{"compound": "orthorhombic tin(II) tungstate", "space_group": "Pna21, no. 33", "method": "r²SCAN", "ε_inf": 6.38, "wavenumber of the softest optical phonon [1/cm]": 17, "highest phonon frequency at Γ with the non-analytical term correction [1/cm]": 974}
{"compound": "SrMgB2O5", "space_group": "P21/c", "method": "r²SCAN", "ε_inf": 2.76, "min ω_opt(Γ) [1/cm]": 70, "highest phonon frequency at Γ with the non-analytical term correction [1/cm]": 1484, "average polar-mode frequency ⟨ω⟩ [1/cm]": 175}
{"compound": "trigonal K2Cd2Ge2O7", "space_group": "P-31m, no. 162", "method": "PBE0", "ε_inf": 3.24, "min ω_opt(Γ) [1/cm]": 24, "highest phonon frequency at Γ with the non-analytical term correction [1/cm]": 931}
{"compound": "zircon scandium orthovanadate", "method": "r²SCAN", "ε_inf": 4.67, "min ω_opt(Γ) [1/cm]": 104, "highest phonon frequency at Γ with the non-analytical term correction [1/cm]": 975, "average polar-mode frequency ⟨ω⟩ [1/cm]": 229}
{"compound": "orthorhombic Mo2O4(P2O7)", "space_group": "Pnma, no. 62", "method": "r2SCAN+U", "ε_inf": 3.20, "wavenumber of the softest optical phonon [1/cm]": 11, "highest phonon frequency at Γ with the non-analytical term correction [1/cm]": 1310, "width of the negative-permittivity region between 770 and 1250 cm⁻¹ [1/cm]": 12.5}
{"compound": "monoclinic Ca2Cd2TeSe3", "space_group": "C2, no. 5", "method": "HSEsol", "ε_inf": 4.80, "min ω_opt(Γ) [1/cm]": 47, "highest phonon frequency at Γ with the non-analytical term correction [1/cm]": 250}
{"compound": "orthorhombic strontium tetraborate", "space_group": "Pmn21, no. 31", "method": "r2SCAN0", "ε_inf": 2.90, "min ω_opt(Γ) [1/cm]": 103, "highest phonon frequency at Γ with the non-analytical term correction [1/cm]": 1394}
{"compound": "tetragonal RaSrTi2O6", "space_group": "I4mm, no. 107", "method": "HSE", "ε_inf": 4.77, "min ω_opt(Γ) [1/cm]": -66, "highest phonon frequency at Γ with the non-analytical term correction [1/cm]": 815}
{"compound": "monoclinic Li5NbO5", "space_group": "C2/m, no. 12", "method": "r2SCANh", "ε_inf": 3.46, "min ω_opt(Γ) [1/cm]": 36, "highest phonon frequency at Γ with the non-analytical term correction [1/cm]": 837}
{"compound": "stannite CuZn2GaS4", "method": "r2SCANh", "ε_inf": 5.82, "min ω_opt(Γ) [1/cm]": 88, "highest phonon frequency at Γ with the non-analytical term correction [1/cm]": 386}
{"compound": "cubic PbZrO3", "space_group": "Pm-3m", "method": "PBE0", "ε_inf": 5.68, "min ω_opt(Γ) [1/cm]": -133, "highest phonon frequency at Γ with the non-analytical term correction [1/cm]": 698, "experiment": "PbZrO3 (Pbam): electronic permittivity 4.8"}
{"compound": "monoclinic In2V2O7", "space_group": "C2/m, no. 12", "method": "HSE06, on the structure from r2SCAN+U", "ε_inf": 5.41}
{"compound": "CdGe2O5", "space_group": "P-1", "method": "r²SCAN", "ε_inf": 3.88, "min ω_opt(Γ) [1/cm]": 69, "highest phonon frequency at Γ with the non-analytical term correction [1/cm]": 869, "average polar-mode frequency ⟨ω⟩ [1/cm]": 154}
{"compound": "Zn2Sn2AsP3", "space_group": "C2", "method": "r²SCAN", "ε_inf": 11.18, "min ω_opt(Γ) [1/cm]": 79, "highest phonon frequency at Γ with the non-analytical term correction [1/cm]": 352, "largest eigenvalue of the static dielectric tensor": 13.67}
{"compound": "zincblende indium monoarsenide", "method": "HSEsol", "ε_inf": 12.06, "min ω_opt(Γ) [1/cm]": 220, "highest phonon frequency at Γ with the non-analytical term correction [1/cm]": 242, "experiment": "electronic permittivity 12.25"}
{"compound": "natisite-type lithium titanosilicate", "method": "r²SCAN", "ε_inf": 3.34, "wavenumber of the softest optical phonon [1/cm]": -27, "highest phonon frequency at Γ with the non-analytical term correction [1/cm]": 1054}
{"compound": "orthorhombic sodium ozonide", "space_group": "Imm2, no. 44", "method": "HSE06, on the structure from r2SCAN+U", "ε_inf": 2.32}
{"compound": "hexagonal BaSn3O4", "space_group": "P-62c, no. 190", "method": "r2SCANh", "ε_inf": 5.25, "min ω_opt(Γ) [1/cm]": 62, "highest phonon frequency at Γ with the non-analytical term correction [1/cm]": 647}
{"compound": "trigonal KGeIO6", "space_group": "P312, no. 149", "method": "HSE", "ε_inf": 2.76, "min ω_opt(Γ) [1/cm]": 102, "highest phonon frequency at Γ with the non-analytical term correction [1/cm]": 774}
{"compound": "monoclinic ThTa2O7", "space_group": "C2/m, no. 12", "method": "HSE", "ε_inf": 4.63, "min ω_opt(Γ) [1/cm]": 56, "highest phonon frequency at Γ with the non-analytical term correction [1/cm]": 840}
{"compound": "monoclinic LaGaTe2", "space_group": "P21/m, no. 11", "method": "r2SCANh", "ε_inf": 12.81, "min ω_opt(Γ) [1/cm]": 51, "highest phonon frequency at Γ with the non-analytical term correction [1/cm]": 196}
{"compound": "hexagonal BaIn2O4", "space_group": "P63, no. 173", "method": "r2SCANh", "ε_inf": 3.47, "min ω_opt(Γ) [1/cm]": 19, "highest phonon frequency at Γ with the non-analytical term correction [1/cm]": 739}
{"compound": "calcium-ferrite-type CaGa2O4", "method": "r2SCAN0", "ε_inf": 3.60, "min ω_opt(Γ) [1/cm]": 103, "highest phonon frequency at Γ with the non-analytical term correction [1/cm]": 713}
{"compound": "titanium(IV) oxide-II", "method": "r2SCANh", "ε_inf": 6.18, "min ω_opt(Γ) [1/cm]": 150, "highest phonon frequency at Γ with the non-analytical term correction [1/cm]": 874, "experiment": "TiO2 (P42/mnm): electronic permittivity 6.34 (average over crystal directions)"}